trigonal TlGaMo2O8 in P-3m1 by HSE06 => calculated energy band gap 5.27 eV
monoclinic Cu2(CO3)Br2 in C2, element: Cu by PBEsol+U+V (U and V by linear response) => highest PBEsol+U+V on-site magnetic moment 0.62 μ_B
wurtzite ZnSe in P63mc by PBE => formation energy per atom -0.71 eV/atom; vs lab value: ZnSe (F-43m): formation enthalpy -163 kJ/mol
hexagonal RbI in P63/mmc by r²SCAN+rVV10 => calculated energy band gap 4.35 eV; vs lab value: RbI (Fm-3m): band gap 6.2 eV (at an uncertain temperature)